Simulation summary

Crystal  Space group  Case  lab value  Theory  Remark  Result
α-Si3N4  P31c  -  optical gap 5.6 eV (powder, diffuse reflectance edge)  DFT-HSE06  -  theoretical band-gap energy 6.10 eV
Pd2CoNiTi2Si2  Pm  -  -  DFT-PBEsol  -  theoretical band-gap energy 0.00 eV
SnOS  P2_13  -  -  PET-OMAD-S (machine-learned potential)  -  modulus of rigidity (Hill average) 26.91 GPa; isotropic Young's modulus in the Voigt–Reuss–Hill (VRH) scheme 74.42 GPa; c11 146.1 GPa; c12 85.48 GPa; c44 24.85 GPa; Hill-averaged Poisson ratio 0.383
ScGe2SbTe5  P3m1  -  -  MACE-MPA-0 (machine-learned potential)  doubtful: it includes the strain energy of another functional's geometry  ΔE_f -0.42 eV atom⁻¹
Ca2TiSiO6  Fm-3m  +4.5% biaxial strain in the (001) plane  -  DFT-PBE  -  electron effective mass 1.10 m₀
Hf2TiO6  Immm  at 2 GPa  -  DFT-PBEsol  -  distance from Ti to its farthest first-shell neighbor 2.121 Å; volume strain ε_V -0.747 %
PdPtSi2  P21/m  on the lattice of PdNiSi2  -  DFT-PBE  -  DOS near E_F (about ±0.2 eV) 0.263 states/eV per atom
InGaPSb  P3m1  -  -  DFT-PBE  -  DOS near E_F (about ±0.2 eV) 0.151 states/eV per atom; average v_F 3.221 10⁵ m/s
RuIr  P4/mmm  -  -  DFT-PBE  -  DOS near E_F (about ±0.2 eV) 0.948 states/eV per atom; average v_F 6.701 10⁵ m/s
YSc2GaN4  I4/mmm  -1% biaxial strain in the (100) plane  -  DFT-PBEsol  -  c 8.738 Å; density 5.488 g cm⁻³; mean nearest-neighbor separation 2.149 Å; minimum first-shell distance around Sc 2.181 Å; distance from Sc to its farthest first-shell neighbor 2.319 Å; out-of-plane strain normal to (100) 0.687 %
Ge2SnN4  Pm  -  -  PET-OMat-S (machine-learned potential)  -  ΔE_f 0.07 eV atom⁻¹
NiO  R-3m  -  bulk modulus 173.3 GPa (trigonal, single crystal, 296 K, adiabatic, Hill average, ultrasonic pulse)  DFT-PBEsol  -  bulk modulus B 224 GPa
GeSSe  -  sheet, on the lattice of SnSSe  -  DFT-HSE06  -  EA 5.70 eV
Zr2S3Se  -  sheet, +0.8% biaxial strain in its plane  -  DFT-PBEsol  doubtful  harmonic mean of the directional hole effective masses 1.813 m₀
LiCl  F-43m  -  LiCl (Fm-3m): band gap 9.4 eV  DFT-HSE06  -  theoretical band-gap energy 7.15 eV
Li4CdGeO4  C2/m  -  -  DFT-PBEsol  -  density 4.293 g cm⁻³; mean nearest-neighbor separation 1.920 Å; unit cell dimension a 12.68 Å; lattice parameter b 2.932 Å; c 5.927 Å; lattice parameter β (conventional cell) 103.7 °
MgZn3S4  P3m1  +1.5% biaxial strain in the (0001) plane, other dimensions held  -  DFT-PBEsol  -  strain energy per atom 4.616 meV/atom; mean in-plane normal stress in the tension-positive convention 2.385 GPa
Hf2ZrTaSe8  P2/m  -  -  DFT (LDA)  doubtful  DOS near E_F (about ±0.4 eV) 0.279 states/eV per atom
Ti3TaSi8  C222  -  -  DFT (LDA)  -  ΔE_f -0.66 eV atom⁻¹
GeSiC2  P3m1  -  -  GFN1-xTB (tight binding)  -  volume 11.8 Å³/atom
HfZr2GeO8  C222  -  -  SevenNet-0 (machine-learned potential)  -  ΔE_f -2.93 eV atom⁻¹
ZrSn3S8  -  sheet, -2.4% biaxial strain in its plane  -  DFT-PBE  -  EA 5.93 eV
NaCl-type LaS  -  at 3 GPa  LaS (Fm-3m) at ambient pressure: band gap 0 eV (a metal, no gap)  AM05  -  theoretical band-gap energy 0.00 eV
MnTe  P6_3/mmc  +3.38% shear strain between [0001] and [11-20]  -  DFT (LDA)  -  total magnetic moment per atom 0.00 Bohr magnetons per atom